Calculated properties

DFT (PBEsol) run on monoclinic B4As3Sb in #8, -3% biaxial (001) strain at constant perpendicular cell length (remark: doubtful) finished: mean high-frequency relative permittivity = 10.17, mean long-wavelength refractive index = 3.189
GFN1-xTB (tight binding) run on orthorhombic In3P2As in #25, -1% (001) biaxial strain finished: E_strain = 1.148 meV per atom, mean in-plane normal stress in the tension-positive convention = -0.679 GPa
DFT (LDA) run on Sn3SSe2 in P-3m1 finished: formation energy from the elements = -0.41 eV per atom
DFT (r2SCAN) run on TaNb4N5 in P-6m2, -1% uniaxial strain along [11-20] finished: mean atomic volume = 10.8 A^3/atom
DFT (PBEsol) run on orthorhombic intermetallic Li3Ag3Sn2 in #25 finished: mean atomic volume = 17.4 A^3/atom
GFN1-xTB (tight binding) run on orthorhombic B2NP in #35 finished: mean atomic volume = 12.7 A^3/atom
DFT (PBE) run on monoclinic intermetallic TaNb3W4Mo4 in #8, [100] axis strained uniaxially by +1.5% finished: E_strain = 3.002 meV per atom, uniaxial tensile stress (negative in compression) = 3.644 GPa
rigid-ion Morse (force field) run on orthorhombic ZnMgSiO4 in #74, +1.6% (001) biaxial strain finished: E_strain = 2.737 meV per atom, mean in-plane normal stress in the tension-positive convention = 2.711 GPa
DFT (PBE) run on hexagonal zinc telluride in #186 finished: computed VBM–CBM gap = 1.10 eV; vs lab value: ZnTe (P63mc): band gap = 2.3 eV (nanostructure, micro-photoluminescence of single nanowires at room temperature)
revTPSS run on NaCl-type protactinium mononitride finished: computed VBM–CBM gap = 0.00 eV
GFN1-xTB (tight binding) run on W4Se7Te in Cm, -0.8% uniaxial strain along [010] (remark: doubtful) finished: effective mass of electrons = 0.49 m₀
PET-OMat-S (machine-learned potential) run on hexagonal AlTi6SiC4 in #187, [1-100] axis strained uniaxially by +1% finished: mean atomic volume = 12.5 A^3/atom
DFT (PBE) run on monoclinic tantalum vanadium selenide (TaVSe5) in #6 finished: computed direct gap Eg,dir = 0.537 eV
DFT (r2SCAN) run on trigonal thallium indium phosphide (TlIn2P3) in #156 finished: effective mass of electrons = 0.03 m₀
SevenNet-0 (machine-learned potential) run on orthorhombic hafnium chromium titanium nitride (HfCrTiN3) in #44 (remark: without LO-TO splitting) finished: ω_max(Γ) = 506 1/cm
DFT (r2SCAN) run on orthorhombic Co8SiGe3 in #44, pressure: 16 GPa finished: near-Fermi-level density of states (DOS, window half-width ≈ 0.4 eV) = 0.872 states/eV per atom
DFT (PBEsol) run on orthorhombic gallium vanadium sulfide (GaVS4) in #65 finished: mass per unit volume = 3.764 g cm⁻³, average distance from each atom to its closest neighbor = 2.318 angstrom, a-axis length = 7.840 angstrom, unit-cell parameter b = 8.286 angstrom, c lattice constant = 3.381 angstrom, ⟨dNN⟩ (S site, 3-fold coordination) = 2.361 angstrom
HSE06@PBE run on monoclinic Ga8P3As5 in #3, [100] axis strained uniaxially by -0.75% finished: computed direct gap Eg,dir = 1.763 eV
DFT (PBE) run on tetragonal Cu3Ca2Ba2HgO8 in #123, +0.5% (001) biaxial strain finished: lattice strain perpendicular to the (001) planes = -0.239 %
DFT (PBE) run on orthorhombic tantalum vanadium oxide (TaV3O8) in #47 finished: mean atomic volume = 10.7 A^3/atom
revPBE run on rhombohedral scandium orthoaluminate in #155 (remark: doubtful) finished: orientationally averaged effective hole mass (harmonic average) = 1.761 m₀
DFT (r2SCAN) run on hexagonal NbSiC2 in #186 finished: mean atomic volume = 12.3 A^3/atom
MACE-MPA-0 (machine-learned potential) run on cubic Sb2Sn2O7 in #227 finished: lowest optical phonon frequency at Γ (imaginary shown as negative) = -209.3 1/cm
PET-OMat-S (machine-learned potential) run on cubic double perovskite MoZnSr2O6, pressure: 2 GPa finished: mean atomic volume = 12.7 A^3/atom; vs lab value: MoZnSr2O6 (I4/m) at ambient pressure: volume = 12.46 Å³/atom (diffraction)